First-principles data

Compound  Symmetry  Case  Method  Remark  Result  expt.
ReMoPBi3  Cm, monoclinic  -  MGGAC  -  near-Fermi-level density of states (DOS, window half-width ≈ 0.2 eV) 0.615 states/eV per atom  -
FeCo5  Cmmm, orthorhombic  -  PET-OMat-S (machine-learned potential)  -  heat of formation 0.0 eV atom⁻¹  -
SnZnEr  P6_3/mmc, hexagonal  -  PBEsol  -  magnetization M 0.8 μ_B/atom  -
Sn2Cu2Y  P4/nmm, tetragonal  -1% equibiaxial strain in (001)  r²SCAN  -  (001) out-of-plane strain 1.003 %  -
monoclinic NbAlO4  -  -  GW (G0W0 from HSE06)  -  theoretical band-gap energy 6.2 eV  -
C5H9NO3S  P1, triclinic  pressure: 4.5 GPa  HSE06+D3(BJ)  -  theoretical E_g (direct) 5.538 eV  -
B2 PdMn  Pm-3m, cubic  -2.4% equibiaxial strain in (001)  PET-OMat-S (machine-learned potential)  not the ground state  mean atomic volume 15 A^3/atom  unstrained PdMn (Pm-3m): volume = 15.63 Å³/atom (diffraction)
InRu2Ta  Fm-3m, cubic  shear strain of +2.25% between the [110] and [001] directions  HSE06  doubtful  theoretical E_g (direct) 0.319 eV  -
L21 AlRu2Nb  -  -  MGGAC  -  near-Fermi-level density of states (DOS, window half-width ≈ 0.4 eV) 0.069 states/eV per atom  -
Cu2CoGeSe4  I-42m  -  r²SCAN  not the ground state  heat of formation -0.3 eV atom⁻¹  -
Zr3NbIn2C2  P3m1  -  HSE06  -  theoretical band-gap energy 0.0 eV  -
Lu2CCl2  R-3m  at 1 GPa  TASK  doubtful  m_h* (harmonic average over directions) 1.077 m_0  -
MgVO3  Cmcm  +1.6% biaxial strain in the (100) plane  vdW-DF2  -  theoretical band-gap energy 1.3 eV  -
Ir2Co3PtAl2  Pmmm  +1% biaxial strain in the (001) plane, other dimensions held  PBEsol  -  near-Fermi-level density of states (DOS, window half-width ≈ 0.2 eV) 1.194 states/eV per atom; spin polarization near the Fermi level -36.08 %; largest single-site spin moment (m_max) 1.624 μ_B; strain energy 3.839 meV atom⁻¹; mean biaxial stress (tension positive) 4.670 GPa  -
C6H4N2O4  P21/c  at 1.5 GPa  SCAN+rVV10  doubtful  m_h* (harmonic average over directions) 3.799 m_0  -
CoFeMn2  Amm2, orthorhombic  +0.5% equibiaxial strain in (001)  MEAM (force field)  -  strain energy 0.414 meV atom⁻¹; mean biaxial stress (tension positive) 1.083 GPa  -